Task: estimate the r2SCAN meta-GGA result for monoclinic Co2 Fe1 Ta2 V1 (space group C2/m, No. 12).
Answer: average distance d_avg from Fe to the 12 nearest atoms 2.601 angstrom and average distance d_avg from Co to the 12 nearest atoms 2.603 angstrom

Task: estimate the GW (G₀W₀@HSE06) result for cubic ordered Mg₀.₂₅Zn₀.₇₅S (space group P-43m, No. 215).
Answer: computed electronic band gap 4.14 eV
In the lab, Mg0.25Zn0.75S (alloy, P63mc) shows a band gap of 3.95 eV (film, 300 K, optical transmission).

Task: estimate the DFT (PBEsol) result for orthorhombic Al2 Co1 Pt1 (space group Pmc2₁, No. 26).
Answer: computed electronic band gap 0.00 eV

Task: estimate the HSEsol+SOC result for monoclinic ordered Ba₀.₆Sr₀.₂Ca₀.₂O (space group Cm, No. 8).
Answer: computed electronic band gap 3.48 eV

Task: estimate the DFT (PBEsol) result for Y3NiGa3Si2 (space group P-62m).
Answer: frequency of the lowest Γ-point optical mode (negative values denote imaginary frequencies) 118.8 cm-1, 300 K lattice-scattering resistivity in the basal plane 34.21 μΩ-cm, ρph(300 K) along c 44.28 μΩ-cm, electron-phonon mass enhancement parameter λ 0.338 and electronic mean free path at room temperature 6.212 nm

Task: estimate the r2SCAN meta-GGA result for orthorhombic Al1 Cu1 Zn2 (space group Pmm2, No. 25).
Answer: E_form -0.05 eV per atom

Task: estimate the r2SCAN+rVV10 result for orthorhombic C1 Mo2 N2 Zr1 (space group Imm2, No. 44).
Answer: E_form -0.72 eV per atom

Task: estimate the r2SCAN meta-GGA result for orthorhombic Al1 Mo1 Si1 (space group Fdd2, No. 43).
Answer: N(E) within ~0.2 eV of EF 0.550 states/eV per atom, orientationally averaged unscreened plasma frequency 3.374 eV and direction-averaged ρλ 15.45 10⁻¹⁶ Ω m²

Q: What does AM05 give for high-pressure clinoenstatite (MgSiO₃) ((001) in-plane biaxial strain of -1.5%)?
A: The computed electronic band gap is 4.70 eV.
In experiments on unstrained MgSiO3 (enstatite, Pbca), the band gap is 8.8 eV (300 K, normal-incidence specular reflectance).

Task: estimate the PET-MAD-S 1.6 (machine-learned potential) result for hexagonal Al1 N2 Nb4 Si1 (space group P-6m2, No. 187).
Answer: bulk modulus K 198 GPa

Task: estimate the r2SCAN meta-GGA result for W2MoPt (space group Pmmm).
Answer: mean atomic volume 15.7 Å3/atom

Q: What does HSE06 hybrid DFT give for monoclinic C2 Nb1 V1 W2 (space group Pm, No. 6) (using the TaNbW₂C₂ cell parameters)?
A: The N(E) within ~0.2 eV of EF is 0.376 states/eV per atom.

Q: What does r2SCAN meta-GGA give for Sn2Y2Cu2As3P (space group Cm)?
A: The frequency of the lowest Γ-point optical mode (negative values denote imaginary frequencies) is 64.95 cm-1.

Q: What does r2SCAN meta-GGA give for tetragonal Nb1 O6 Pb2 Ti1 (space group P4/mmm, No. 123) ((001) in-plane biaxial strain of +1%)?
A: The relative change in the (001) interplanar spacing is -0.704 %.

Q: What does HISS give for tetragonal Ca1 Ge2 Pt1 Si1 (space group I4mm, No. 107) ((110) in-plane biaxial strain of -1.2%)?
A: The N(E) within ~0.2 eV of EF is 0.249 states/eV per atom, the total energy per atom referenced to zero strain is 2.976 meV per atom and the average of the two in-plane principal stresses (tension taken as positive) is -1.994 GPa.

Q: What does r2SCAN+D3(BJ)-ATM give for monoclinic Al2 B2 Ga1 N5 (space group Cm, No. 8) (remark: doubtful)?
A: The CBM effective mass is 0.43 m_0.

Q: What does MEAM (force field) give for B2 CoAl (space group Pm-3m) (+3% shear strain between [001] and [110]) (remark: without LO-TO splitting)?
A: The ω_max(Γ) is 330 cm-1.

Q: What does BEEF-vdW give for TiPt2S2Se4 (space group Cm)?
A: The CBM effective mass is 0.66 m_0.

Task: estimate the HSE06 hybrid DFT result for A15 V₃Ni.
Answer: N(E) within ~0.2 eV of EF 0.682 states/eV per atom

Task: estimate the r2SCAN meta-GGA result for trigonal ordered AgIn₀.₅Ga₀.₅O₂ (space group P-3m1, No. 164).
Answer: E_form -1.31 eV per atom

Q: What does HISS give for cubic Au3 In1 (space group Pm-3m, No. 221)?
A: The computed electronic band gap is 0.00 eV.

Task: estimate the HSE06 hybrid DFT result for Ba3SrN4Br2 (space group P1) (on the lattice of Ba3SrN4I2).
Answer: computed electronic band gap 0.00 eV

Q: What does r2SCAN+rVV10 give for cubic Nb1 Ti2 (space group Fd-3m, No. 227)?
A: The N(E) within ~0.2 eV of EF is 1.295 states/eV per atom, the spin polarization P close to the Fermi level is -2.27 % and the largest atomic spin magnetic moment is 0.794 Bohr magnetons.

Task: estimate the GFN1-xTB (tight binding) result for c-BP ((111) in-plane biaxial strain of -3.6%).
Answer: total energy per atom referenced to zero strain 43.52 meV per atom and average of the two in-plane principal stresses (tension taken as positive) -17.28 GPa